According to r2SCAN+rVV10, CuInSe2 (P2/m) has a cell volume per atom of 24.1 A^3/atom. Measurements on CuInSe2 (I-42d) find a volume of 24.26 Å³/atom (diffraction).

At the r2SCAN+U level, the (01-12) CuCoO2 delafossite surface (ISPIN = 1) shows a surface energy γ of 1.36 J m⁻².